DFT results

- hcp Al in P63/mmc: DFT-PBE D(E) averaged from about 0.2 eV below to about 0.2 eV above E_F 0.409 states/eV per atom, average Fermi velocity 15.05 10⁵ m/s
- ordered Ge0.75Si0.25 in P-3m1, no. 164, under uniaxial strain of +1.6% in the [0001] direction: RPBE lowest optical phonon frequency at Γ (imaginary shown as negative) 55.55 cm-1
- SnGe3SSe3 in Pmm2: DFT-PBEsol formation enthalpy -0.29 eV/atom
- KSbN2O8 in R-3, no. 148: PET-OMat-S (machine-learned potential) c44 30.07 GPa, Hill-averaged Poisson ratio 0.195, longitudinal wave velocity of the polycrystalline aggregate 4.884 km s⁻¹, shear sound speed (polycrystalline) 3.008 km s⁻¹, Debye characteristic temperature from elastic data 427.8 K
- TaMo in Cmmm: DFT (LDA) atomic volume 16.0 Å³ per atom
- In3GaP4 in P-43m, -3% biaxial strain in the (001) plane, other dimensions held: DFT-PBEsol hole effective mass (harmonic mean over directions) 0.188 m_e, ΔE vs. the undeformed cell 22.85 meV/atom, mean biaxial stress (tension positive) -5.377 GPa
- VHI in P63/mmc: r2SCAN+rVV10 D(E) averaged from about 0.2 eV below to about 0.2 eV above E_F 0.812 states/eV per atom, spin polarization around the Fermi energy 100 %, maximum atom-resolved spin moment 2.606 μB
- ordered PtGe0.5Si0.5 in P2_1/m, no. 11: MACE-MPA-0 (machine-learned potential) lowest optical phonon frequency at Γ (imaginary shown as negative) 29.91 cm-1
- WPtSi in Cmcm: DFT-PBE formation enthalpy 0.04 eV/atom
- zinc-blende BiGa: DFT-r2SCAN D(E) averaged from about 0.2 eV below to about 0.2 eV above E_F 0.055 states/eV per atom
- ZrHfCN in P2/m, no. 10, P2/m starting geometry (form 1): DFT-PBEsol D(E) averaged from about 0.2 eV below to about 0.2 eV above E_F 0.252 states/eV per atom
- SnHfS4 in P-4m2, no. 115, P = 6 GPa: DFT-PBEsol volume strain ε_V -6.294 %
- MnCl2 in C2/m, no. 12, at the lattice parameters of MnBr2: DFT (LDA) maximum atom-resolved spin moment 4.299 μB
- RuCoAl2 in P4/mmm, +6.75% shear strain between [110] and [001]: LAK D(E) averaged from about 0.2 eV below to about 0.2 eV above E_F 0.423 states/eV per atom, average Fermi velocity 5.033 10⁵ m/s, ΔE vs. the undeformed cell 24.70 meV/atom, shear stress 9.248 GPa
- GaCuTe2 in P4/mmm, no. 123: PET-OMat-S (machine-learned potential) formation enthalpy -0.07 eV/atom [experimental value: GaCuTe2 (I-42d): formation enthalpy = -168.2 kJ/mol]
- MoH6 in Im-3m, no. 229: DFT-HSE06 computed band gap 0.00 eV
- PbO, sheet, in-plane uniaxial ε = +1.5%, ⊥ shortest lattice translation: DFT-PBEsol computed lowest direct band-gap energy E_dir 2.652 eV
- ZnSn2CdO4 in P4mm, no. 99: PBE+D3(BJ) conduction-band effective mass 0.46 m_e
- ReMo3S8, sheet, -1% equibiaxial in-plane strain: GFN1-xTB (tight binding) D(E) averaged from about 0.2 eV below to about 0.2 eV above E_F 0.309 states/eV per atom, ΔE vs. the undeformed cell 2.121 meV/atom, mean normal membrane stress (tension positive) -1.057 N/m
- C15 ScAl2 in Fd-3m: DFT-r2SCAN lattice constant a 7.556 Å, theoretical density 3.046 g/cc, mean distance to the closest neighbouring atom 2.825 Å [experimental value: a = 7.58 Å (powder XRD), density = 3.017 g/cm³ (X-ray density)]
- Sn3Ge2C9 in R3m, no. 160: DFT-r2SCAN (remark: doubtful: it includes the strain energy of another functional's geometry) formation enthalpy 1.03 eV/atom
- SrSiP in R3, no. 146: DFT-PBEsol (remark: doubtful: the average over energy may be far from the value at the Fermi level itself, and can even change the other way) D(E) averaged from about 0.4 eV below to about 0.4 eV above E_F 0.408 states/eV per atom
- Pb2FeTaO6 in Pmm2, +1% biaxial strain in the (010) plane: PET-OMat-S (machine-learned potential) (remark: not the ground state) ΔE vs. the undeformed cell 1.798 meV/atom, mean biaxial stress (tension positive) 2.018 GPa
- In2GaSb2As in Imm2: DFT-PBE bulk modulus B_0 42 GPa